Simulation summary

Cd3Al2Se6 (R3) by r2SCAN+rVV10 => net magnetization 0.00 Bohr magnetons per atom
triclinic ZrSrBa₃N₄ (P1̄), no spin by DFT-r2SCAN => calculated minimum direct energy gap 1.61 eV
orthorhombic CoZrGe (Pnma) by DFT-r2SCAN => incompressibility 149 GPa
hexagonal Sn₃GaZr₅ (P6₃/mcm) by DFT-r2SCAN => mean atomic volume 21.4 Å3/atom; vs observed: volume = 21.21 Å³/atom (diffraction)
2H-SiC by DFT-r2SCAN => clamped-ion permittivity ε∞ computed with the r2SCAN functional 6.58; vs observed: electronic permittivity = 6.84 (2H, along c)
tetragonal GaCd₂CuTe₄ (I4̄) by DFT-HSE06 => calculated minimum direct energy gap 1.26 eV, calculated band gap in the presence of spin-orbit coupling 1.00 eV, ρ_calc 5.77 g/cc, energy relative to the most stable decomposition products 12 meV/atom
orthorhombic InLuO₃ (Ibca) by the study of doping limits (r2SCAN, against HSE06's band edges) => p-type doping limit above the VBM 0.69 eV
monoclinic ZrNa₂O₃ (C2/c) by DFT-r2SCAN => calculated band gap Eg 4.32 eV
triclinic Ba₄Ge₂Te₅Se₃ (P1), neutral Va_{Te} by r2SCAN+rVV10 => change in net magnetic moment per vacancy 0.00 μ_B
orthorhombic GaYS₃ (Cmcm) by r2SCAN+rVV10 => shear modulus μ 30 GPa, Young's modulus (Y) 79 GPa
chalcopyrite LiInTe2 (I-42d) by r2SCAN+rVV10 => ρ_calc 4.79 g/cc, energy relative to the most stable decomposition products -31 meV/atom, E_coh 3.07 eV/atom; vs observed: density = 4.87 g/cm³ (tetragonal)
rhombohedral Rh₃Lu₂Ge(213̄1) slab (R3̄m) by DFT-r2SCAN => surface energy γ 1.77 J/m^2